Simulation summary

Compound & Space group & Theory & Remark & Theoretical band gap [eV] & experiment \\
\hline
KLaTe$_{2}$ & R$\bar{3}$m, no. 166 & r²SCAN & - & 2.00 & - \\
Cd2ZnSe3 & Imm2 & HSE06+D3 & - & 1.78 & Cd2ZnSe3 (alloy, P63mc): band gap = 1.99 eV (295 K, photoluminescence) \\
LiMgAl$_{2}$ & F$\bar{4}$3m, no. 216 & r²SCAN & - & 0.00 & - \\
Ba$_{3}$Si$_{2}$As$_{4}$ & C2/c, no. 15 & HSE & - & 1.32 & - \\
cubic BAs & F$\bar{4}$3m, no. 216 & GGA-PBEsol & - & 1.08 & band gap = 1.82 eV (zincblende) \\
Ge2Te3 & C2/m & G0W0 with spin-orbit coupling & - & 1.39 & - \\
CaV$_{3}$O$_{8}$ & C2/m, no. 12 & HSE & - & 2.45 & - \\
Cr$_{2}$O(PO$_{4}$) & C2/c, no. 15 & HSE & - & 2.68 & - \\
PtVO$_{4}$ & Cmmm, no. 65 & r2SCAN+U & - & 0.12 & - \\
ordered PbZr$_{0.5}$Ti$_{0.5}$O$_{3}$ & I4mm, no. 107 & an optimally tuned hybrid with spin-orbit coupling & - & 3.29 & - \\
InAsTe3 & Cmc21 & G0W0 with spin-orbit coupling & - & 0.45 & - \\
PbVF$_{6}$ & P$\bar{1}$, no. 2 & r²SCAN & - & 0.68 & - \\
DyCo3B2 & P6/mmm, hexagonal & r²SCAN & 4f levels left out & 0.00 & - \\
cubic GeTe & Fm$\bar{3}$m, no. 225 & r2SCAN+rVV10 & - & 0.12 & GeTe (amorphous): optical gap = 0.7 eV (298 K, Tauc extrapolation, optical absorption) \\
Ga$_{2}$GeTe & I$\bar{4}$2d, no. 122 & DD-RSH-CAM with spin-orbit coupling & - & 1.08 & - \\
CoTi$_{2}$O$_{5}$ & Cmcm, no. 63 & HSE & - & 3.25 & - \\
Na$_{2}$Mn$_{3}$O$_{7}$ & P$\bar{1}$, no. 2 & HSE & - & 3.48 & - \\
Mg2Cd2TeSe3 & C2 & HSE & - & 2.39 & - \\
rock-salt NaF & Fm-3m & HSE & - & 8.64 & band gap = 12.0 eV (298 K, approximate value) \\
Cu$_{2}$WO$_{5}$ & C2/m, no. 12 & HSE & - & 3.34 & - \\
Cs$_{2}$ZrF$_{6}$ & P$\bar{3}$m1, no. 164 & HSE & - & 9.22 & - \\
La$_{3}$SbO$_{3}$ & C2/m, no. 12 & HSE & - & 1.27 & - \\
Ca$_{4}$Mg$_{3}$H$_{14}$ & P$\bar{6}$2m, no. 189 & HSE & - & 4.21 & - \\
K2NaInSb2 & Cmce & DD-RSH-CAM with spin-orbit coupling & - & 1.36 & - \\
ordered CaGe$_{0.5}$Si$_{0.5}$N$_{2}$ & I$\bar{4}$2m, no. 121 & HSE & - & 2.09 & - \\
Mg(BF$_{4}$)F & C2/c, no. 15 & HSE & - & 10.01 & - \\
Cu$_{2}$CdGeTeSe$_{3}$ & Cm, no. 8 & HSE & - & 0.79 & - \\
KCu$_{2}$S$_{3}$ & Cmcm, no. 63 & r2SCAN+rVV10 & - & 0.00 & - \\
K$_{2}$Na$_{2}$ZnP$_{2}$ & R$\bar{3}$m, no. 166 & HSE & - & 1.49 & - \\
NaCuTiS3 & Pnma & HSE & - & 0.96 & - \\
VO$_{2}$ & C2, no. 5 & HSE & - & 1.79 & VO2 (monoclinic): band gap = 0.6 eV (semiconducting phase, approximate value) \\
BaSiO$_{3}$ & Pnma, no. 62 & r2SCAN+rVV10 & - & 4.84 & - \\